Calculated properties

HSE06@PBE run on tin monoselenide, sheet finished: CBM depth below vacuum = 3.17 eV
revPBE run on Hf2 O8 Pb1 Si1 (space group I-4m2, #119) finished: average electron effective mass = 0.59 m₀
DFT (PBEsol) run on defect chalcopyrite HgAl2S4 finished: average electron effective mass = 0.24 m₀
MACE-MPA-0 (machine-learned potential) run on SrSn3 intermetallic (space group Pm-3m, #221) finished: mean atomic volume = 29.0 Å³ per atom
DFT (r2SCAN) run on cubic germanium monosulfide (space group Fm-3m, #225) finished: mean atomic volume = 19.6 Å³ per atom; vs observed: GeS (Pnma): volume 20.48 Å³/atom (diffraction)
SevenNet-l3i5 (machine-learned potential) run on Ga4Al2P3As3 (space group P3m1) finished: lowest ω_opt(Γ) (< 0 if imaginary) = 37.72 cm^-1
HSE06@PBE run on ordered Mg0.5Hg0.5Se (space group R3m, #160), +1% biaxial strain parallel to (10-10) finished: calculated lowest direct bandgap = 1.088 eV
PET-OMat-S (machine-learned potential) run on Cd3ZnTe4 (space group P3m1) finished: elastic stiffness coefficient c44 = 12.70 GPa
SevenNet-0 (machine-learned potential) run on LuTbFe4 intermetallic (space group F-43m, #216) finished: E_form = -0.19 eV per atom
PET-MAD-S 1.6 (machine-learned potential) run on MgHgZn3Se5 (magnesium mercury zinc selenide) (space group R3m, #160) finished: bulk modulus B0 = 54 GPa
DFT (PBEsol) run on HfSnO4 (hafnium tin oxide) (space group I41/a, #88) finished: hole effective mass mh* harmonically averaged over directions = 2.055 m₀
DFT (PBEsol) run on Ca2 Ge1 O6 Ti1 (space group R3, #146) (remark: doubtful: it includes the strain energy of another functional's geometry) finished: E_form = -2.74 eV per atom
GFN1-xTB (tight binding) run on NbW3S8 (niobium tungsten sulfide) (space group P-6m2, #187), -1% biaxial strain parallel to (0001) finished: mean atomic volume = 16.7 Å³ per atom
MACE-MPA-0+D3(BJ) (machine-learned potential) run on Ba2ZrSnO6 (barium zirconium tin oxide) (space group P4/mmm, #123), +3.6% biaxial strain parallel to (110) finished: E_strained − E_unstrained = 32.12 meV/atom, mean in-plane stress (negative in compression) = 8.960 GPa
DFT (r2SCAN) run on delta′-niobium nitride finished: DOS within ~0.2 eV of EF = 0.185 states/eV per atom, average Fermi velocity = 4.326 10⁵ m/s
DFT (r2SCAN) run on Co2Ni2SiGe (space group Pm) (remark: doubtful) finished: mean atomic volume = 11.1 Å³ per atom
PBE0@PBE run on ordered In0.5Ga0.5Se (space group R3m, #160), +3% uniaxial deformation along [1-100] (remark: doubtful: a single step from semilocal orbitals may not be sound here) finished: calculated lowest direct bandgap = 1.201 eV
DFT (r2SCAN) run on InAlO3 (indium aluminum oxide) (space group R32, #155), at the lattice parameters of InGaO3 finished: calculated lowest direct bandgap = 3.043 eV
SevenNet-l3i5 (machine-learned potential) run on Si2GeO6 (space group C222), +2.25% biaxial strain in the (001) plane finished: mean atomic volume = 15.1 Å³ per atom
r2SCAN+D3(BJ) run on Br1 Cl2 P3 Zn6 (space group P31m, #157) (remark: doubtful: the gap is so narrow that the bands may be crossed or inverted) finished: calculated lowest direct bandgap = 0.018 eV
DFT (PBE) run on Mg2Ni (space group C2/m), at 20 GPa finished: DOS within ~0.4 eV of EF = 0.348 states/eV per atom, enthalpy difference with respect to the P6222 structure = 416.3 meV/atom
MACE-MPA-0 (machine-learned potential) run on CdSnSe2 (cadmium tin selenide) (space group P-6m2, #187) finished: E_form = -0.40 eV per atom
DFT (PBE) run on ordered Si0.5Ge0.5 (space group I-4m2, #119) finished: mean atomic volume = 17.3 Å³ per atom
DFT (PBEsol) run on TaAlW5Mo (space group R3m) finished: DOS within ~0.2 eV of EF = 0.653 states/eV per atom
DFT (PBE) run on rock-salt NbC (space group Fm-3m) finished: density ρ = 7.714 g/cc, average nearest-neighbor distance = 2.244 Å, a = 4.487 Å, mean distance d_avg of the 6 nearest atoms from the Nb site = 2.244 Å; vs observed: density 7.82 g/cm³ (cubic, 298 K), a = 4.47 Å (fcc, 298 K)
PBE+D3(BJ) run on Hf1 S2 Se2 Sn1 (space group P-3m1, #164) finished: mean atomic volume = 23.3 Å³ per atom
DFT (r2SCAN) run on WMnO4 (tungsten manganese oxide) (space group Cmmm, #65) finished: net spin moment = 0.73 Bohr magnetons per atom
DFT (PBEsol) run on ordered Si0.5Sn0.5 (space group I-4m2, #119) finished: DOS within ~0.2 eV of EF = 0.398 states/eV per atom, average Fermi velocity = 12.55 10⁵ m/s
GW (G0W0@PBE) run on Al2 As2 Ga1 P1 (space group P3m1, #156), -3.6% equibiaxial strain in (0001), other strain components zero finished: calculated lowest direct bandgap = 2.785 eV
DFT (PBE) run on Cu (space group Fm-3m) finished: elastic stiffness coefficient c44 = 78.46 GPa, Poisson's ratio from the Hill-averaged bulk and shear moduli = 0.338, speed of sound (longitudinal, polycrystalline) = 4.847 km/s, transverse wave speed cT in a polycrystalline solid = 2.399 km/s, Debye temperature from elastic constants = 350.4 K; vs observed: C44 75.4 GPa (single crystal, 298 K, adiabatic), Poisson's ratio 0.34 (fcc, 298 K), longitudinal speed of sound 4560 m/s, transverse speed of sound 2325 m/s (293 K), Debye temperature 310 K (fcc, 298 K)
DFT (PBEsol) run on Nb6InSn intermetallic (space group Pm-3, #200) finished: density ρ = 9.062 g/cc, average nearest-neighbor distance = 2.674 Å, a = 5.253 Å, mean distance d_avg of the 12 nearest atoms from the Sn site = 2.928 Å
DFT (PBEsol) run on HfNb2MoN4 (hafnium niobium molybdenum nitride) (space group P2/m, #10), +3% equibiaxial strain in (001), other strain components zero finished: DOS within ~0.2 eV of EF = 0.327 states/eV per atom, E_strained − E_unstrained = 39.85 meV/atom, mean in-plane stress (negative in compression) = 18.83 GPa